Calculated properties

Q: What does RPBE give for PbAl2HfO6 (P4/mmm) (at 6 GPa) (remark: doubtful)?
A: The hole effective mass m_h* harmonically averaged over directions is 2.252 mₑ.

Task: estimate the DFT-LDA result for Sr₂MnCoO₆ (P4/mmm) (biaxially strained by -2.4% in the (100) plane).
Answer: density of states within about 0.2 eV of the Fermi energy 0.681 states/eV per atom, spin polarisation near the Fermi level 10.56 %, maximum site-projected spin moment 2.101 μ_B, strain energy 12.66 meV atom⁻¹ and mean biaxial stress (tension positive) -7.991 GPa

Task: estimate the GGA-PBE result for Li₂NbOsO₆ (R3) (ε_biax = -2.4% in the (0001) plane, all other strains zero).
Answer: mean NN distance 1.945 Å, minimum first-shell distance around Nb 1.949 Å and maximum first-shell bond length around niobium 2.011 Å

Task: estimate the DFT-LDA result for BaSc₂SnO₆ (R32) (at a pressure of 16 GPa).
Answer: theoretical band gap E_g 1.27 eV

Q: What does GGA-PBEsol give for K₅AuO₂I₂ (Pbam) (at a pressure of 2 GPa)?
A: The V/N is 25.2 Å³/atom.
When K5AuO2I2 (Pbam) at ambient pressure is measured, the volume is 27.84 Å³/atom (diffraction).

Q: What does GGA-PBEsol give for TiSe₂O₆ (P2₁/c)?
A: The minimum first-shell distance around O is 1.709 Å and the maximum first-shell bond length around oxygen is 1.920 Å.

Task: estimate the MACE-MPA-0 (machine-learned potential) result for Fe₃Ni₂Co₃Ga₂ (P4mm).
Answer: lowest q = 0 optical phonon frequency ν_opt (minus sign if imaginary) 82.53 1/cm

Q: What does SevenNet-0 (machine-learned potential) give for Ge2Si3C3Sn2 (R3m) (remark: without LO-TO splitting)?
A: The highest-frequency Γ mode without LO–TO splitting is 825 1/cm.